With HSE06 hybrid DFT, we obtain for monoclinic AgAlP2S6 (#5) a computed Eg of 2.74 eV. Experiment gives Br3CdCs (P63/mmc) an optical gap of 4.1 eV (experimental value quoted from earlier work). Calculations on cubic perovskite Br3CdCs with HSE06 hybrid DFT yield a computed direct band gap of 2.42 eV. Calculations on triclinic I3TeTl5 (#1) with HSE06 hybrid DFT yield a computed Eg of 1.86 eV. With r2SCAN meta-GGA, we obtain for hexagonal B2Ru3Th (#191) an E_form of -0.55 eV per atom. Calculations on GaInAs2 on −0.5%-strained InAs (cation first) with PBE (remark: positive if it keeps its carrier in the second material) yield a valence band offset of -0.118 eV and a CBO of 0.0148 eV. Calculations on Cs2ICl (I4/mmm) with HSE06 hybrid DFT yield a computed direct band gap of 5.63 eV. Calculations on the (010) surface of Lu2HgS4 (P2/c) with r2SCAN+rVV10 yield an ionization potential (IP) of 6.43 eV. Calculations on cubic N8Ti7 (#225) (compare: mixture) with RPBE against the same mixture yield a RPBE reaction energy for formation from the competing phases of 16 meV/atom. Calculations on orthorhombic H2LiO4V (#43) with r2SCAN meta-GGA yield a total magnetic moment per atom of 0.00 μB per atom. With PET-MAD, we obtain for tetragonal LaN2Th (#141) (temperature: 2400) a mean αL (300–2400 K) from uMLIP molecular dynamics of 11.3 ppm/K and a thermal expansion anisotropy (max − min over the cell axes) from 300 K to 2400 K in MD with a universal interatomic potential of 1.1 ppm/K. With r2SCAN+rVV10, we obtain for trigonal I6LuNa3 (#163) a D_calc of 4.44 g/cm3, an energy relative to the most stable decomposition products of 19 meV/atom and a cohesive energy Ec of 3.15 eV per atom. With r2SCAN+rVV10, we obtain for orthorhombic CaPt3Th (#65) a total magnetic moment per atom of 0.00 μB per atom. With DFT (PBE), we obtain for orthorhombic Ag4Ba7Ge6 (#65) a total magnetic moment per atom of 0.00 μB per atom. Calculations on tetragonal NpO3 (#140) with r2SCAN meta-GGA yield a largest site-resolved magnetic moment of 0.93 Bohr magnetons, a magnetization of 0.00 T and a min(E_non-FM) − EFM of -21.6 meV per magnetic atom. With r2SCAN+rVV10, we obtain for cubic BiNRa3(110) (#221) (alternate slab termination) a surface energy σ of 0.83 J m⁻². With r2SCAN meta-GGA, we obtain for kieserite (MgSO4·H2O) a r2SCAN electronic dielectric constant of 2.38.